DFT results

YScPd in Pnma
functional: WC
N(E) within ~0.4 eV of EF: 1.095 states/eV per atom

SrMgSn (1 0 0) surface in Pnma, 4.0 Å slab
functional: r²SCAN+rVV10
work function φ: 3.22 eV

TaNb2MoC2 in P3m1, Sn substituting for Ta, 1 in 4
functional: AM05
N(E) within ~0.4 eV of EF: 0.386 states/eV per atom

Pd₂Cu₇Al₂Sn in Imm2
functional: PBEsol
calculated density: 8.769 g/cm³
average nearest-neighbor distance: 2.563 Å
a-axis length: 3.738 Å
lattice constant b: 11.42 Å
lattice constant c: 7.368 Å
mean separation ⟨d⟩ between tin and its 12 closest neighbors: 2.696 Å

Ti₄InGeN₂ (112̄0) surface in P6̄m2, 6.0 Å slab
functional: PET-OMAD-S (machine-learned potential)
surface energy per unit area: 2.05 J m-2

AlB2As3 in P3m1, neutral Al vacancy, 54-atom cell
functional: TPSS
calculated E_LUMO − E_HOMO: 0.000 eV

NaLa2TlTe4 in P2/m
functional: r2SCAN
a-axis length: 8.091 Å
lattice constant b: 4.667 Å
lattice constant c: 8.287 Å

PdIn in Pm-3m, Mn substituting for Pd, 1 in 16
functional: r2SCAN
a-axis length: 3.273 Å
mean dopant-site bond length (CN = 8): 2.876 Å
relative change in volume per atom: 0.485 %

InGaAl2N4 in C2/m, neutral Ga-on-In antisite, 32-atom cell, from the pure elements
functional: r2SCAN
defect formation energy: -0.96 eV

Mg3Au4Zn in P4/mmm, (110) surface, 4.6 Å film
functional: HSE06
work function φ: 4.08 eV

Y2Pt6Si in R-3m
functional: PBEsol
remark: without LO-TO splitting
highest phonon wavenumber at q = 0 (without LO–TO splitting): 459 1/cm

Ga8PAs7 in I-42m, Pb substituting for Ga (next to 3 As and 1 P), 1 in 16
functional: SCAN+rVV10
calculated largest eigenvalue gap in the neighborhood of the Fermi level: 0.304 eV
calculated E_LUMO − E_HOMO: 0.000 eV

Y₃SnC in Pm3̄m, In(Sn), on 1 of 8 sublattice sites
functional: LDA
remark: doubtful: it includes the strain energy of another functional's geometry
substitution energy: 0.47 eV

FeNi₃P₂ (1 1 0) surface in C2/c, 13.5 Å slab
functional: PBEsol
surface energy per unit area: 1.62 J m-2

V₅CAs₃ in P6₃/mcm
functional: r2SCAN
a-axis length: 7.103 Å
lattice constant c: 5.231 Å

WReS₃Se in Cm, 2D sheet, 3-layer slab
functional: rVV10
calculated energy band gap: 0.00 eV

Cu₂SiSeTe₂ in Cmc2₁
functional: PBEsol
threshold energy for strong absorption (10 per micrometer): 1.031 eV
spectral reflectance at 589 nm: 38.34 %
real part of the complex refractive index at 589 nm: 3.709
Im(ñ) at 589 nm: 1.373
real part of the complex refractive index at 193 nm: 1.821
Im(ñ) at 193 nm: 2.330

CaIn₂ (112̄0) surface in P6₃/mmc, 4.9 Å slab
functional: PET-MAD-S 1.6 (machine-learned potential)
surface energy per unit area: 0.83 J m-2

Co₂Ni₃Cu₂ in Cm
functional: HSE06
remark: doubtful
enthalpy of mixing ΔH_mix from the C2/m end members Co₅Cu₂ and Ni₅Cu₂: 10.25 meV/atom

SnSi₃O₈ in P4̄m2
functional: HSE06
remark: doubtful: the cell and its end members may not have kept one structure
enthalpy of mixing ΔH_mix from the Fd3̄m end members SiO₂ and SnO₂: 32.51 meV/atom

Zr₃CuAl₃Si₂ (101̄0) surface in P6̄2m, 17.4 Å slab
functional: PBEsol
work function φ: 3.65 eV

TiSiNbGe₃ in C2, V(Ge)× (next to 6 Ge, 2 Nb, 3 Si and 3 Ti), simulation box of 36 atoms
functional: PBEsol
N(E) within ~0.4 eV of EF: 0.351 states/eV per atom

ScInGaN3 in P-3m1, Ti substituting for Sc, 1 in 8
functional: LDA
remark: doubtful: it includes the strain energy of another functional's geometry
substitution energy: 1.37 eV

Mo₄S₅Te₃ in Pm, Bi(Te) (site 1 of 3), on 1 of 6 sublattice sites
functional: r²SCAN+D3(BJ)
a-axis length: 5.691 Å
lattice constant b: 3.273 Å
lattice constant c: 13.52 Å
mean dopant-site bond length (CN = 3): 2.868 Å
relative change in volume per atom: 0.240 %

BaPbO3 in Imma, Se substituting for O (5-fold site), 1 in 18
functional: MS0
calculated E_LUMO − E_HOMO: 0.093 eV

Ag₂ZnGeS₄ in Pmn2₁
functional: r2SCAN
cell volume per atom: 21.5 A^3/atom

NiTe in I4/m
functional: PBEsol
cell volume per atom: 19.4 A^3/atom
experiment: NiTe (P63/mmc): volume 18.15 Å³/atom (diffraction)

Y₃CoTe (0 1 0) surface in P2₁/m, 11.6 Å slab
functional: HSE06
calculated energy band gap: 0.00 eV

Ta₅Mo₂, (001)-cut slab, ~14 Å thick ({310} of the parent cubic lattice), outermost Ta replaced by Nb
functional: LDA
work function φ: 3.43 eV

Au₃Zn₁₃ in Amm2, V(Zn)× (site 1 of 7), simulation box of 32 atoms
functional: r²SCAN+SOC
N(E) within ~0.4 eV of EF: 0.272 states/eV per atom

CaLaIr in Pnma, Hf(Ca), on 1 of 8 sublattice sites
functional: r2SCAN
a-axis length: 7.879 Å
lattice constant b: 4.523 Å
lattice constant c: 9.062 Å
mean dopant-site bond length (CN = 13): 3.456 Å
relative change in volume per atom: 0.119 %

MoFe₂Pt₃ (1 1 0) surface in P4/mmm, 3.8 Å slab
functional: PBEsol
remark: doubtful
N(E) within ~0.2 eV of EF: 1.015 states/eV per atom